Computed values

crystal & space group & case & functional & remark & result & expt. \\
\hline
Tl2InTiCl6 & R-3, No. 148 & - & r²SCAN & - & maximum spin magnetic moment on a single atom 0.872 μB & - \\
CsCaI3 & R-3c, No. 167 & neutral I self-interstitial, 30-atom cell & GGA-PBEsol & doubtful: the cell, or its vacuum, may be too small for this result & maximum spin magnetic moment on a single atom 0.344 μB & - \\
SrCuSF & P4/nmm, No. 129 & Bi-on-S substitution, 1 in 8 & HLE16 & - & maximum spin magnetic moment on a single atom 0.298 μB & - \\
FeF2 & C2/m, No. 12 & - & HSE03 & not the ground state & maximum spin magnetic moment on a single atom 3.612 μB & FeF2 (rutile, P42/mnm): ordered moment = 4.05 μB (powder, for Fe, neutron diffraction) \\
Ni2SiO4 & Fd-3m & - & HLE17 & - & maximum spin magnetic moment on a single atom 1.596 μB & Ni2SiO4 (Pnma): ordered moment = 2.03 μB (for Ni, 2 K, neutron powder diffraction) \\
Cr2Ag2SbS6 & C2/m, No. 12 & - & TM & - & maximum spin magnetic moment on a single atom 2.740 μB & - \\
Rb2NaCrF6(110) & Fm-3m, No. 225 & 11.9 Å film & HISS & - & maximum spin magnetic moment on a single atom 2.591 μB & - \\
Rb2Cu2Mn2TeS3 & C2, No. 5 & - & r²SCAN & not the ground state & maximum spin magnetic moment on a single atom 4.278 μB; enthalpy of mixing ΔH_mix from the I-4m2 end members RbCuMnTe2 and RbCuMnS2 20.16 meV atom⁻¹ & - \\